Computed values

Experimentally, In0.5Al0.5P (zincblende random alloy, F-43m) has a smallest direct gap of 2.6 eV (film, low-temperature optical absorption). B3PW91 predicts that AlInP₂ in P4̄m2 (+1.6% biaxial strain in the (100) plane) has a computed Eg^dir of 2.672 eV.
HSE06@PBE predicts that ZrPtGe in F-43m has a computed Eg^dir of 2.454 eV.
r2SCAN predicts that BeZnSeTe in P3m1 (-0.75% biaxial strain in the (0001) plane) has a computed Eg^dir of 1.947 eV.
Experiment gives B (amorphous) a smallest direct gap of 2.08 eV (298 K, onset of direct absorption, tentative assignment, 0.37 um film, optical absorption). PBEsol predicts that α-B in R3̄m (-3% biaxial strain in the (0001) plane) has a computed Eg^dir of 1.060 eV.
HSE06@PBE gives BaCO₃ in R3m (+4.5% uniaxial strain along [0001], other dimensions held) a computed Eg^dir of 6.411 eV.
PBEsol0 predicts that α-GeTe in R3m has a computed Eg^dir of 1.634 eV.
When unstrained AlSb (F-43m) is measured, the smallest direct gap is 2.3 eV (300 K). HSE06 predicts that AlSb in F-43m (+3% uniaxial strain along [110]) has a computed Eg^dir of 2.107 eV.
When AlF3 (R-3c) is measured, the band gap is 11.0 eV (approximate value). HSE06@PBE gives rhombohedral AlF₃ a computed Eg^dir of 10.28 eV.
In the lab, unstrained SiO2 (P42/mnm) shows an optical gap of 8.75 eV (single crystal, 290 K, optical absorption threshold). GW (G₀W₀@PBE) predicts that β-cristobalite SiO₂ in I4̄2d (-1% uniaxial strain along [001]) has a computed Eg^dir of 8.953 eV.
GW (G₀W₀@PBE) gives Al₂GaScN₄ in I4̄ a computed Eg^dir of 4.485 eV.
PBEsol+D3(BJ) predicts that vacancy-ordered double perovskite Cs₂GeCl₆ (on the lattice of Cs2SnCl6) has a computed Eg^dir of 2.035 eV.
PBEsol gives TiSiC₂ in P4̄m2 (+2% biaxial strain in the (110) plane) a computed Eg^dir of 0.246 eV.
WC predicts that GaSrGeH in P3m1 has a computed Eg^dir of 0.400 eV.
In the lab, RbH (Fm-3m) shows a band gap of 4.91 eV (powder, optical transmission). GW (G₀W₀@PBE) gives rock-salt RbH in Fm3̄m a computed Eg^dir of 5.221 eV.
HSE06@PBE gives YPS4 in I-4 (on the lattice of InPS4) a computed Eg^dir of 3.596 eV.
Experiment gives CdS (P63mc) a band gap of 2.4 eV (greenockite). PBEsol gives wurtzite CdS a computed Eg^dir of 1.082 eV.
HSE06@PBE gives PtK₂C₂ in P3̄m1 a computed Eg^dir of 1.669 eV.
PBEsol gives B₃P₂Sb in Imm2 a computed Eg^dir of 0.699 eV.
Experimentally, BaSe (NaCl type, Fm-3m) at ambient pressure has a smallest direct gap of 3.66 eV (single crystal, 2 K, direct gap at X point). revPBE predicts that rock-salt BaSe (at 1 GPa) has a computed Eg^dir of 2.212 eV.
HSE06@PBE predicts that LaKS₂ in R3̄m has a computed Eg^dir of 3.841 eV.
PBE+D2 predicts that AlGa₂PSb₂ in I4̄m2 has a computed Eg^dir of 0.569 eV.
HSE06@PBE predicts that tetragonal SiS2 in I-42d (-1.5% biaxial strain in the (001) plane) has a computed Eg^dir of 4.003 eV.
Experiment gives NaCl (NaCl structure, Fm-3m) at ambient pressure a band gap of 8.6 eV. HSE06@PBE gives NaCl (at 6 GPa) a computed Eg^dir of 7.241 eV.
As measured, BP (F-43m) has a smallest direct gap of 4.25 eV (film, photo- and electroreflectance). GW (G₀W₀@PBE) gives c-BP (+1.5% biaxial strain in the (001) plane) a computed Eg^dir of 4.080 eV.
As measured, unstrained HfO2 (phase not stated) has a smallest direct gap of 5.9 eV. PBEsol gives HfO2 in I41/amd (on the lattice of TiO2) a computed Eg^dir of 4.551 eV.
HSE06@PBE predicts that antifluorite Rb2Se in Fm-3m (+1.5% biaxial strain in the (001) plane) has a computed Eg^dir of 2.878 eV.
HSE06@PBE gives ZnSrAsF in P4/nmm a computed Eg^dir of 1.446 eV.
In experiments on unstrained Cu2BaS2 (α, Pnma), the band gap is 2.3 eV. LDA gives Cu₂BaS₂ in I4/mmm (+1% biaxial strain in the (001) plane) a computed Eg^dir of 0.232 eV.
In the lab, GaCuO2 (Pna21) shows a band gap of 1.47 eV (powder, diffuse reflectance absorption edge). PBE0 gives 2H-GaCuO₂ a computed Eg^dir of 4.569 eV.
As measured, unstrained AlAs (zincblende, F-43m) has a smallest direct gap of 3.02 eV (300 K, earlier measurement quoted from literature). HSE06@PBE predicts that AlAs (on the lattice of AlP) has a computed Eg^dir of 3.811 eV.
vdW-DF2 predicts that delafossite CuLaO₂ has a computed Eg^dir of 2.681 eV.
As measured, unstrained MgSe (zinc blende, F-43m) has a band gap of 4.05 eV (300 K). PW91 gives wurtzite MgSe in P63mc (+2% biaxial strain in the (0001) plane) a computed Eg^dir of 2.413 eV.